Crystal; Space group; lab value; Method; Remark; Result
chalcopyrite CuAlSe2; I-42d; volume 21.54 Å³/atom (diffraction); rVV10; -; volume 22.7 Å³/atom
La3LuSe6; #58; volume 26.68 Å³/atom (193 K, diffraction); DFT-HSE06; -; volume 27.3 Å³/atom
thiospinel MnCr2S4; -; -; vdW-DF-cx; -; formation energy -0.73 eV/atom
SiP2O7; Pa-3; highest zone-centre phonon 1234 cm⁻¹ (cubic, polycrystal, Ag mode, Raman spectroscopy); BLYP; without LO-TO splitting; highest zone-center phonon 1288 cm-1